Calculated properties

Within HSE06, substitutional cadmium on the aluminum site (site 2 of 3) in Al3In2N6Sc (Cm, no. 8) (sublattice concentration 1/9) is found to have a calculated widest gap near the Fermi level of 1.943 eV, a calculated gap between filled and empty levels of 0.000 eV, a net spin moment of the cell of 1 μB and a largest spin moment on one atom of 0.267 μB.
Within r2SCAN+D3(BJ), substitutional vanadium on the zinc site in MoO4Zn (P2/c, no. 13) (sublattice concentration 1/4) is found to have a calculated widest gap near the Fermi level of 2.111 eV and a calculated gap between filled and empty levels of 0.131 eV. As measured, MoO4Zn (P2/c) has an optical gap of 3.17 eV (at an unstated temperature, by optical absorption, on a powder of microcrystals).